Calculated properties

When IrAl2 (P4/mmm) (+1% biaxial strain in the (001) plane) is calculated with DFT-PBE, the relative change in the (001) interplanar spacing is -0.394 %.

We ran DFT-r2SCAN on trigonal Mn₂NiO₃ (manganese nickel oxide) (P-3m1) and found that its density of states N(E) averaged over approximately EF ± 0.2 eV is 1.129 states/eV per atom, its spin polarization near the Fermi level is -32.97 % and its largest atomic spin magnetic moment is 4.024 μ_B.

We ran SCAN on tetragonal Mg₄As₂Te (P4/mmm) and found that its theoretical bandgap energy is 0.00 eV.

When monoclinic intermetallic Fe₅Co₂Ni₃ (P2/m) (-1% uniaxial strain along [010]) is calculated with DFT-PBEsol, the lattice constant a is 6.087 Å, the lattice parameter b is 2.457 Å, the length of lattice vector c is 7.453 Å, the D_calc is 8.874 g/cm³, the average distance from each atom to its closest neighbor is 2.457 Å and the shortest Co–X distance (X in the first shell) is 2.457 Å.

We ran DFT-PBE on tetragonal NaLi₂F₃ (sodium lithium fluoride) (I4/mmm) (-2% uniaxial strain along [001]) (remark: doubtful) and found that its hole effective mass (harmonic mean over directions) is 2.362 m_e.

When NaI (Fm-3m) (-4.5% uniaxial strain along [111]) is calculated with PBE+D3, the hole effective mass (harmonic mean over directions) is 0.723 m_e, the energy relative to the unstrained structure is 3.851 meV per atom and the uniaxial stress (tension positive) is -0.807 GPa.

When VNbO4 (Imm2) is calculated with DFT (LDA), the net magnetization is 0.32 μB/atom.

When 2H-SiC is calculated with DFT-PBE (remark: without LO-TO splitting), the top zone-centre optical mode is 817 cm-1. As measured, SiC (3-layer polytype, F-43m) has a highest zone-centre phonon of 795 cm⁻¹ (Raman).

We ran DFT-PBEsol on trigonal CdMgTe₂ (cadmium magnesium telluride) (P3m1) (at 1.5 GPa) and found that its volume per atom is 32.4 Å³ per atom.

When monoclinic TaNb₃Se₈ (tantalum niobium selenide) (P2/m) is calculated with DFT-PBEsol, the ΔHf is -0.68 eV per atom.

When an atomically thin sheet of SnBiSbTe₄ is calculated with HSE06@PBE, the EA is 4.25 eV.

We ran HSE06@PBE on Ag3YBr6 (Fm-3m) and found that its theoretical minimum direct energy gap is 2.079 eV.

When triclinic Li₃Mn₄FeO₈ (lithium manganese iron oxide) (P-1) is calculated with PBE+U, the lattice constant a is 5.984 Å, the lattice parameter b is 5.987 Å and the length of lattice vector c is 6.123 Å.

We ran vdW-DF-cx on ZnTiO2Cl2 (Pmm2) and found that its theoretical bandgap energy is 1.96 eV.

When alpha-Ti (P6₃/mmc) is calculated with TPSS, the density of states N(E) averaged over approximately EF ± 0.2 eV is 0.990 states/eV per atom and the mean Fermi speed is 2.924 10⁵ m/s.

We ran PET-OMAD-S+D3(BJ) (machine-learned potential) on InGa2N3 (P3m1) (+2% biaxial strain in the (0001) plane) and found that its volume per atom is 12.8 Å³ per atom.

When CaZrO3 (P4mm) is calculated with SevenNet-l3i5 (machine-learned potential), the shear modulus (VRH average) is 17.60 GPa, the polycrystalline Young's modulus (Hill) is 49.62 GPa, the elastic constant C11 is 216.3 GPa, the elastic constant C12 is 54.43 GPa, the elastic constant C13 is 82.73 GPa and the elastic constant C33 is 77.72 GPa. As measured, CaZrO3 (Pnma) has a Young's modulus of 180 GPa (ceramic).

When trigonal Sc₂AlN₃ (scandium aluminum nitride) (P-3m1) (+0.8% uniaxial strain along [0001]) is calculated with DFT-PBE, the volume per atom is 10.5 Å³ per atom.

When rhombohedral AlInO₃ (aluminum indium oxide) (R3c) (-1.5% uniaxial strain along [11-20]) is calculated with MACE-MPA-0 (machine-learned potential) (remark: without LO-TO splitting), the top zone-centre optical mode is 658 cm-1.

When trigonal HfSnS₄ (hafnium tin sulfide) (P-3m1) (+1.6% biaxial strain in the (0001) plane) is calculated with PBE+D3(BJ) (remark: without LO-TO splitting), the top zone-centre optical mode is 345 cm-1.

When orthorhombic Pb₃ZrSn₂O₉ (lead zirconium tin oxide) (Pmm2) (-0.5% biaxial strain in the (001) plane) is calculated with HSE06@PBE, the theoretical bandgap energy is 3.14 eV.

We ran DFT-r2SCAN on cubic Si₃As₄ (I-43d) (remark: doubtful) and found that its density of states N(E) averaged over approximately EF ± 0.4 eV is 0.213 states/eV per atom.

We ran DFT-r2SCAN on orthorhombic GeSiO₄ (Cmmm) (+3% uniaxial strain along [100], other dimensions held) and found that its hole effective mass (harmonic mean over directions) is 1.314 m_e and its uniaxial stress (tension positive) is 15.59 GPa.

We ran DFT-PBE on tetragonal HfZrO₄ (hafnium zirconium oxide) (I-4m2) and found that its ΔHf is -3.43 eV per atom.